DFT results

Na2MoO4 [No. 63] | r²SCAN (remark: without LO-TO splitting) | ω_max(Γ): 927 cm⁻¹ [experiment: Na2MoO4 (cubic spinel, Fd-3m): highest zone-centre phonon = 888 cm⁻¹ (powder, 300 K, Raman spectroscopy)]